DFT results

Q: What does AM05 give for B3Al2As4Sb (space group R3m) (remark: doubtful: it includes the strain energy of another functional's geometry)?
A: The heat of formation is 0.09 eV atom⁻¹.

Task: estimate the PET-MAD-S 1.6 (machine-learned potential) result for rhombohedral LaAlO3 (space group R-3c) (+1.6% biaxial strain in the (10-10) plane).
Answer: atomic volume 11.1 Å³/atom
In experiments on unstrained LaAlO3 (R-3c), the volume is 11.05 Å³/atom (diffraction).

Task: estimate the r2SCAN meta-GGA result for HfTaW₂Mo₄ (space group P4/mmm).
Answer: electrical resistivity at 300 K 5.3 μΩ·cm

Q: What does PET-OMat-S (machine-learned potential) give for SrZn₄Si₃ (space group P4/mmm)?
A: The heat of formation is -0.17 eV atom⁻¹.

Q: What does r2SCAN meta-GGA give for LaCuAl (space group Imm2)?
A: The calculated density is 5.790 g/cc, the mean NN distance is 2.790 Å, the cell parameter a is 4.571 Å, the b-axis lattice constant is 7.619 Å, the cell length c is 7.558 Å and the Cu-site bond length averaged over the 4 nearest neighbours is 2.753 Å.

Task: estimate the r2SCAN meta-GGA result for aluminum niobate (space group P2/c).
Answer: low-frequency dielectric constant 22.0
Experiment gives AlNbO4 (C2/m) a static permittivity of 12 (ceramic, microwave frequency).

Q: What does DFT-LDA give for TiTa2B4 (space group Immm)?
A: The electronic density of states near the Fermi level (within about 0.2 eV) is 0.181 states/eV per atom.

Q: What does HSE06 hybrid DFT give for BaHgSn (space group P6̄m2) (remark: without LO-TO splitting)?
A: The highest optical phonon frequency at Γ is 138 cm-1.

Q: What does r2SCAN+SOC give for LaAgPt₂Zn₂ (space group Cccm)?
A: The atomic volume is 18.4 Å³/atom.

Q: What does DD-PBE0 give for Bi2O2Se (space group I4/mmm) (+3.6% shear strain between [100] and [001])?
A: The calculated minimum direct band gap is 1.772 eV.

Task: estimate the DFT (PBEsol) result for Sr₃Ca₃SnS₈ (space group R3̄m) (-1.5% [112̄0] uniaxial strain).
Answer: atomic volume 25.4 Å³/atom

Q: What does HSE12s give for Cd₅ZnSSe₅ (space group R3)?
A: The atomic volume is 27.3 Å³/atom.